DFT results

With vdW-DF3-opt1, we obtain for AuPbSeF (space group P4/nmm) a formation enthalpy of -0.96 eV atom⁻¹.
With HSE06+D3, we obtain for CS2 (space group Pbcn) (at 1 GPa) a volume per atom of 25.4 A^3/atom.
With SevenNet-l3i5 (machine-learned potential), we obtain for PbCu₃Te₂Se₂ (space group Fmm2) a formation enthalpy of -0.14 eV atom⁻¹.
With SevenNet-0 (machine-learned potential), we obtain for PdNi₃GeSi₃ (space group R3) (uniaxial strain ε = +2% along [112̄0]) a volume per atom of 12.6 A^3/atom.
Calculations on RuSn2 (space group Fm-3m) with r²SCAN yield a single-crystal elastic constant C44 of 26.36 GPa, a VRH Poisson's ratio of 0.390, a longitudinal wave speed c_L in a polycrystal of 4.182 km s⁻¹, a v_t (polycrystal) of 1.778 km s⁻¹ and a θ_D from elastic constants of 216.1 K.
With HSE, we obtain for MgLa3O (space group Pmmm) a formation enthalpy of -1.15 eV atom⁻¹.
Calculations on TiVN2 (space group R-3m) with r²SCAN yield a formation enthalpy of -1.59 eV atom⁻¹.
Calculations on TiRuAs (space group P6̄2m) (same cell size and shape as TiFeAs) with GGA-PBEsol yield an average distance from each atom to its closest neighbor of 2.413 angstrom and an average nearest-neighbor distance at the 12-coordinate Ru site of 2.641 angstrom.
Calculations on Sr₄Hg₅La (space group P4/mmm) with GGA-PBEsol yield a volume per atom of 29.7 A^3/atom.
With GGA-PBEsol, we obtain for wolframite-type GaTaO4 (space group P2/c) (-2% biaxial strain in the (010) plane) a m_e* of 0.91 m0.
With r2SCAN+D3(BJ), we obtain for C₁₄H₄S₁₂ (space group P1̄) (-1% (001) biaxial strain) a volume per atom of 15.0 A^3/atom. Experimentally, unstrained C14H4S12 (P-1) has a volume of 15.67 Å³/atom (292 K, diffraction).
Calculations on ZnTi₂Te₄ (space group C2/m) with GGA-PBEsol yield a theoretical electronic band gap of 0.00 eV.
With HSE, we obtain for corundum-type Mg₄Ta₂O₉ (space group P3̄c1) (P3̄c1 atomic arrangement with 67% mixed pairs) a theoretical electronic band gap of 5.51 eV.
With r²SCAN, we obtain for CrRh (space group Amm2) a bulk modulus of 277 GPa.
With MS2, we obtain for Cs6OSe2 (space group P-3m1) (on the lattice of Rb6OSe2) a theoretical direct gap E_g,dir of 2.792 eV.
With PET-OMat-S (machine-learned potential), we obtain for MoFeIrPb (space group R3m) a formation enthalpy of 0.50 eV atom⁻¹.